DFT results

Formula	Symmetry	System	measured	Theory	Theoretical smallest direct gap [eV]
InB5N6	P-62m	at 4 GPa	-	DFT-LDA	1.853
α-CdSO4	-	+3% biaxial strain in the (100) plane	-	DFT (PBE)	3.090
K2CdSiSe4	I-4	-	-	HSE06@PBE	2.795
MgZn2O3	P3m1, trigonal	+2.4% biaxial strain in the (0001) plane	MgZn2O3 (alloy, P63mc): band gap 3.99 eV (film, optical transmission)	HSE06@PBE	2.983